First-principles data

cubic manganese difluoride (space group Fd-3m) by r2SCAN+U → maximum local moment m_max 4.08 Bohr magnetons, magnetic polarization J 0.00 T, FM stabilisation energy against the most favourable competing order -29.6 meV per magnetic atom [expt.: MnF2 (rutile, P42/mnm): ordered moment 5 μB (for Mn)]
orthorhombic Lu3FeIr5 (space group Imma) by LDA → maximum local moment m_max 1.94 Bohr magnetons, magnetic polarization J 0.00 T, absolute value of the spin polarization at EF 0.0 %, FM stabilisation energy against the most favourable competing order -32 meV per magnetic atom
monoclinic Na2CoF6 (space group P21/c) by r2SCAN+U (remark: the magnetic order is undecided) → maximum local moment m_max 0.90 Bohr magnetons, magnetic polarization J 0.10 T, FM stabilisation energy against the most favourable competing order 0.0 meV per magnetic atom
SrCuMnAsO6 (space group C2) by r²SCAN → maximum local moment m_max 3.22 Bohr magnetons, magnetic polarization J 0.00 T, FM stabilisation energy against the most favourable competing order -3 meV per magnetic atom
LiMgVF7 (space group C2) by r2SCAN+U (remark: the magnetic order is undecided) → maximum local moment m_max 0.76 Bohr magnetons, magnetic polarization J 0.11 T, FM stabilisation energy against the most favourable competing order 0.0 meV per magnetic atom
monoclinic MnAg7O2 (space group C2/m) by r²SCAN → maximum local moment m_max 3.08 Bohr magnetons, magnetic polarization J 0.00 T, absolute value of the spin polarization at EF 0.0 %, FM stabilisation energy against the most favourable competing order -36 meV per magnetic atom
monoclinic K3NaFeCl6 (space group C2/m) by r2SCAN+U+rVV10 → maximum local moment m_max 3.62 Bohr magnetons, magnetic polarization J 0.00 T, FM stabilisation energy against the most favourable competing order -1 meV per magnetic atom
FeAlMoO4 (space group Imma) by r2SCAN+U → maximum local moment m_max 3.36 Bohr magnetons, magnetic polarization J 0.00 T, FM stabilisation energy against the most favourable competing order -112 meV per magnetic atom
tetragonal BaCaCo2O5 (space group P4mm) by r2SCAN+U → maximum local moment m_max 2.75 Bohr magnetons, magnetic polarization J 0.12 T, absolute value of the spin polarization at EF 63 %, FM stabilisation energy against the most favourable competing order -59 meV per magnetic atom
monoclinic BaCr3O6 (space group C2/m) by r²SCAN (remark: the magnetic order is undecided) → maximum local moment m_max 2.19 Bohr magnetons, magnetic polarization J 0.00 T, absolute value of the spin polarization at EF 0.0 %, FM stabilisation energy against the most favourable competing order -3 meV per magnetic atom
L12 FePd3 by PBE → maximum local moment m_max 3.35 Bohr magnetons, magnetic polarization J 0.85 T, absolute value of the spin polarization at EF 48 %, FM stabilisation energy against the most favourable competing order 49 meV per magnetic atom [expt.: ordered moment 2.86 μB (for Fe, ordered alloy, neutron diffraction), saturation moment per atom 0.975 μB (Cu3Au type (L1_2))]
cubic perovskite EuHfO3 by r²SCAN → maximum local moment m_max 6.88 Bohr magnetons, magnetic polarization J 1.17 T, FM stabilisation energy against the most favourable competing order 3 meV per magnetic atom
tetragonal Tl2PdF4 (space group I4/mmm) by r²SCAN → maximum local moment m_max 1.26 Bohr magnetons, magnetic polarization J 0.00 T, FM stabilisation energy against the most favourable competing order -271 meV per magnetic atom
orthorhombic CsFeO2 (space group Pnma) by r2SCAN+U → maximum local moment m_max 3.66 Bohr magnetons, magnetic polarization J 0.00 T, FM stabilisation energy against the most favourable competing order -357 meV per magnetic atom [expt.: CsFeO2 (Pbca): ordered moment 3.9 μB (for Fe, neutron powder diffraction)]
monoclinic iron orthoniobate (space group P2/c) by PBE → maximum local moment m_max 3.68 Bohr magnetons, magnetic polarization J 0.00 T, FM stabilisation energy against the most favourable competing order -60 meV per magnetic atom
orthorhombic Cs3MnBr5 (space group Cmcm) by r²SCAN → maximum local moment m_max 4.41 Bohr magnetons, magnetic polarization J 0.00 T, FM stabilisation energy against the most favourable competing order -41 meV per magnetic atom
tetragonal CoMn4O4(PO4) (space group I-4m2) by r²SCAN → maximum local moment m_max 3.97 Bohr magnetons, magnetic polarization J 1.23 T, absolute value of the spin polarization at EF 99 %, FM stabilisation energy against the most favourable competing order -184 meV per magnetic atom
tetragonal LiCuCoF6 (space group P42nm) by r²SCAN → maximum local moment m_max 2.99 Bohr magnetons, magnetic polarization J 0.00 T, FM stabilisation energy against the most favourable competing order -19 meV per magnetic atom
PaUO5 (space group Ima2) by r2SCAN+rVV10 → maximum local moment m_max 0.90 Bohr magnetons, magnetic polarization J 0.00 T, FM stabilisation energy against the most favourable competing order -3 meV per magnetic atom
tetragonal AgFeBr4 (space group P-42c) by r2SCAN+U+rVV10 → maximum local moment m_max 3.88 Bohr magnetons, magnetic polarization J 0.31 T, FM stabilisation energy against the most favourable competing order 2.5 meV per magnetic atom
tetragonal Ac2Ni2O5 (space group P4/mmm) by r2SCAN+U → maximum local moment m_max 1.53 Bohr magnetons, magnetic polarization J 0.00 T, FM stabilisation energy against the most favourable competing order -131 meV per magnetic atom
trigonal Hf3OsC2 (space group P-3m1) by r²SCAN → maximum local moment m_max 0.03 Bohr magnetons, magnetic polarization J 0.03 T, absolute value of the spin polarization at EF 5 %, FM stabilisation energy against the most favourable competing order 2 meV per magnetic atom
cubic perovskite ScRh3B by r²SCAN → maximum local moment m_max 0.10 Bohr magnetons, magnetic polarization J 0.05 T, absolute value of the spin polarization at EF 6 %
hexagonal MnCoGe (space group P63mc) by r²SCAN (remark: the magnetic order is undecided) → maximum local moment m_max 3.54 Bohr magnetons, magnetic polarization J 0.00 T, absolute value of the spin polarization at EF 0.0 %, FM stabilisation energy against the most favourable competing order -1 meV per magnetic atom [expt.: MnCoGe (Pnma): saturation moment per atom 1.387 μB (polycrystal, 5 K, SQUID magnetometry); MnCoGe (hexagonal Ni2In-type, P63/mmc): ordered moment 2.4 μB (for Mn, NMR)]